{"compound": "open-framework elemental silicon (Si24)", "system": "neutral vacancy (site 3 of 3), 36-site supercell", "method": "HSE06", "calculated widest gap near the Fermi level [eV]": 0.292, "calculated gap between filled and empty levels [eV]": 0.292, "lab value": "undoped Si (Si24, Cmcm): band gap = 1.35 eV (quasi-direct)"}
{"compound": "RbO3Cl", "space_group": "R3m, no. 160", "system": "neutral Rb-site vacancy, 35-site supercell", "method": "PBEsol+D3(BJ)", "calculated widest gap near the Fermi level [eV]": 5.253, "calculated gap between filled and empty levels [eV]": 0.000}
{"compound": "Pb4S2SeTe", "space_group": "Cm, no. 8", "system": "As-for-S substitution (site 2 of 2), doped with 12.5% arsenic", "method": "PBEsol", "calculated widest gap near the Fermi level [eV]": 0.559, "calculated gap between filled and empty levels [eV]": 0.000}
{"compound": "Ag2BiO3", "space_group": "Pc, no. 7", "method": "revTPSS", "calculated widest gap near the Fermi level [eV]": 0.986, "calculated gap between filled and empty levels [eV]": 0.632, "lab value": "Ag2BiO3 (Pnn2): optical gap = 1.25 eV (roughly, at an unstated temperature, by spectroscopic ellipsometry, on a polycrystal)"}
{"compound": "Mg5Cd2O7", "space_group": "C2/m, no. 12", "method": "HSE06@PBE", "calculated widest gap near the Fermi level [eV]": 3.097, "calculated gap between filled and empty levels [eV]": 3.097}
{"compound": "LiAlCo4Se8", "space_group": "F-43m, no. 216", "system": "neutral Se-site vacancy (next to 1 Al and 3 Co), 28-site supercell", "method": "r²SCAN", "calculated widest gap near the Fermi level [eV]": 0.287, "calculated gap between filled and empty levels [eV]": 0.287}
{"compound": "In2Al3As5", "space_group": "C2, no. 5", "system": "neutral In-on-As antisite defect (site 3 of 3), 40-site supercell", "method": "PBEsol+D3(BJ)", "calculated widest gap near the Fermi level [eV]": 0.316, "calculated gap between filled and empty levels [eV]": 0.000}
{"compound": "GeSi5", "space_group": "P-1, no. 2", "system": "neutral Ge-site vacancy, 24-site supercell", "method": "PBE", "remark": "doubtful: the cell, or its vacuum, may be too small for this result", "calculated widest gap near the Fermi level [eV]": 0.276, "calculated gap between filled and empty levels [eV]": 0.276}